Simulation summary

## Sc3PtO in Pm-3m, No. 221
MACE-MPA-0 (machine-learned potential) results
cell volume per atom: 16.5 A^3/atom

## ordered Sc0.25Al0.75N in P3m1, No. 156, (0001) plane strained biaxially by +0.5%
PET-MAD-S 1.6 (machine-learned potential) results
cell volume per atom: 11.4 A^3/atom

## NaCl-type tin selenide
r2SCAN results
cell volume per atom: 27.2 A^3/atom
observed: volume 27.27 Å³/atom (diffraction)

## In6P3As2Sb in P-4m2, No. 115
PBEsol results
cell volume per atom: 27.7 A^3/atom

## WGa in Cmcm
r2SCAN results
cell volume per atom: 15.1 A^3/atom

## Ti3RuRh2 in P4/mmm, No. 123
HSEsol results
cell volume per atom: 14.1 A^3/atom

## PdTe in R3m
PBEsol results
cell volume per atom: 22.0 A^3/atom
observed: PdTe (P63/mmc): volume 21.17 Å³/atom (diffraction)

## BaBiAsB2O7 in R3, No. 146
r2SCAN results
cell volume per atom: 13.5 A^3/atom

## Hf2SnPtSe8 in P2/m, +1.2% uniaxial strain along [100]
HSE06+D3(BJ) results
cell volume per atom: 23.4 A^3/atom

## ordered Ga0.5In0.5Se in R3m, No. 160
PET-MAD-S 1.6 (machine-learned potential) results
cell volume per atom: 25.4 A^3/atom

## wurtzite GaN in P63mc, +2% biaxial strain in the (10-10) plane
PET-MAD-S 1.6 (machine-learned potential) results
cell volume per atom: 11.7 A^3/atom
observed: unstrained GaN (P63mc): volume 11.52 Å³/atom (diffraction)

## gamma-TaNO, (001) plane strained biaxially by -2.4%
r²SCAN+D3(BJ) results
cell volume per atom: 12.9 A^3/atom
observed: unstrained TaNO (C2/m): volume 13.51 Å³/atom (diffraction)